Computed values

Measurements on NiGa (Pm-3m) find a volume of 12.02 Å³/atom (diffraction). According to PET-MAD-S 1.6 (machine-learned potential), B2 NiGa (space group Pm-3m) has a V/N of 11.9 Å³ per atom.

In experiments on unstrained LiInO2 (tetragonal, α-LiFeO2 type, I41/amd), a = 4.316, c = 9.347 Å (X-ray diffraction). According to PBEsol, lithium indate (space group I41/amd) (+1.2% biaxial strain in the (100) plane) has a c-axis lattice parameter of 9.380 Å, a calculated density of 5.774 g/cc, a mean nearest-neighbor separation of 2.158 Å, a min. O–1NN distance of 2.156 Å, a longest O bond length in the first coordination shell of 2.609 Å and a perpendicular strain ε⊥ along the (100) normal of -1.038 %.

According to PBEsol, GaBNP (space group P3m1) (at 15 GPa) (remark: without LO-TO splitting) has a top zone-centre optical mode of 980 1/cm.

At the r2SCAN level, Pb3Zr2TiO9 (space group Pm) shows a formation energy of -2.69 eV per atom.

According to PBE, CaSnZn2O4 (space group C2/m) has a formation energy of -1.53 eV per atom.

At the SevenNet-l3i5 (machine-learned potential) level, Cu2BC2 (space group I4/mmm) (remark: doubtful: it relaxed to a cell whose proportions differ from the given one's by over 8%) shows a V/N of 9.8 Å³ per atom.

At the PET-OMat-S (machine-learned potential) level, aluminum orthotantalate (space group Cmc21) (-3% uniaxial strain along [001]) shows an elastic strain energy of 3.845 meV/atom and a uniaxial stress σ (positive in tension) of -3.752 GPa.

According to PBEsol, MnCo3PbGa3 (space group R3) (+1% biaxial strain in the (0001) plane) has a perpendicular strain ε⊥ along the (0001) normal of -1.212 %.

According to PBE, VWC2 (space group P-6m2) (+6.75% shear strain between [1-100] and [0001]) has a N(EF) of 0.538 states/eV per atom and a mean magnitude of the group velocity on the Fermi surface of 4.643 10⁵ m/s.

At the r2SCAN level, TaTi3Si4 (space group Pmmm) (+3% biaxial strain in the (001) plane) shows a cell length a of 3.687 Å, a length of lattice vector b of 4.508 Å, a c-axis lattice parameter of 7.327 Å, a calculated density of 5.957 g/cc, a mean nearest-neighbor separation of 2.593 Å and a min. Ta–1NN distance of 2.621 Å.

At the r2SCAN level, TiGe3O8 (space group C2/m) shows a min. O–1NN distance of 1.877 Å and a longest O bond length in the first coordination shell of 1.973 Å.

According to r2SCAN, MnFeNiO4 (space group Imma) (at 7.5 GPa) has a net magnetization of 0.14 μB/atom.

At the PBE+U level, K2NiO2 (space group I4/mmm) (-3% biaxial strain in the (001) plane) shows a net magnetization of 0.40 μB/atom.

According to RPBE, Zr7Co6 (space group R-3m) has an electronic DOS in a window of about ±0.4 eV centered on the Fermi energy of 1.105 states/eV per atom.

As measured, unstrained WS2 (P63/mmc) has a volume of 17.68 Å³/atom (diffraction). At the GFN1-xTB (tight binding) level, tungsten(IV) sulfide (space group P63/mmc) (+2% biaxial strain in the (0001) plane) shows a V/N of 17.6 Å³ per atom.

According to PBEsol, Ta4MoC5 (space group R-3m) (+1.5% biaxial strain in the (10-10) plane) has a V/N of 11.0 Å³ per atom.

In experiments on GaAlO3 (alloy, R-3c), the band gap is 6.45 eV (film, XPS energy-loss onset). At the HSE06@PBE level, GaAlO3 (space group R-3) (R-3 order with 25% unlike pairs) shows a computed E_gap of 5.48 eV.

According to EAM (force field), FeAuNi2 (space group Pmma) has a Voigt–Reuss–Hill shear modulus of 36.18 GPa, an aggregate Young's modulus Y (VRH) of 99.32 GPa, a Poisson's ratio from the Hill-averaged bulk and shear moduli of 0.373, a speed of sound (longitudinal, polycrystalline) of 3.828 km/s, a vt (polycrystal) of 1.724 km/s and an elastic-constant Debye temperature TD of 248.6 K.

At the PBE+U level, LiVF3 (space group R-3) shows a net magnetization of 0.00 μB/atom.

According to LDA, titanium disulphide (space group P42/nmc) (at 8 GPa) (remark: without LO-TO splitting) has a top zone-centre optical mode of 433 1/cm.

According to HSEsol, KBi4O6I (space group P6/mmm) has a computed E_gap of 3.06 eV.

At the PBE level, WCrB8 (space group C2/m) (-3% biaxial strain in the (100) plane) shows a computed E_gap of 0.00 eV.

According to MACE-MPA-0 (machine-learned potential), Li4Mn4PAs3 (space group Amm2) has a V/N of 14.6 Å³ per atom.

At the PBEsol level, Fe2P-type barium dichloride (-1.5% uniaxial strain along [11-20], other dimensions held) shows a hole eff. mass (directional harmonic avg.) of 1.069 m₀, an elastic strain energy of 1.231 meV/atom and a uniaxial stress σ (positive in tension) of -0.955 GPa.

According to PBE, WNiSi4 (space group R-3m) (at 2.5 GPa) (remark: doubtful) has an electronic DOS in a window of about ±0.2 eV centered on the Fermi energy of 0.195 states/eV per atom.

At the PBEsol level, Al6P3As2Sb (space group C2) (+2.4% shear strain between [010] and [001]) shows an electron effective mass m* of 0.28 m₀.

At the WC level, FePtPdNi (space group Pmmm) (-2.4% biaxial strain in the (010) plane) shows a net magnetization of 1.17 μB/atom.

At the SevenNet-0 (machine-learned potential) level, SrHfTa2O8 (space group Cm) (-1.5% biaxial strain in the (001) plane) shows an average in-plane stress (σxx + σyy)/2 (tensile > 0) of -4.550 GPa.

At the PBEsol level, SnSiO4 (space group Cmmm) (-1% uniaxial strain along [001]) shows an elastic strain energy of 1.224 meV/atom and a uniaxial stress σ (positive in tension) of -3.840 GPa.

As measured, KAlO2 (Pbca) has a volume of 14.35 Å³/atom (300 K, diffraction). At the PBE level, cubic potassium metaaluminate shows a V/N of 16.4 Å³ per atom.

At the PBEsol+U level, corundum-type chromium sesquioxide (+0.5% biaxial strain in the (0001) plane) shows a net magnetization of 0.00 μB/atom.

At the PBEsol level, In2GaAlSe6 (space group R3) shows a V/N of 23.1 Å³ per atom.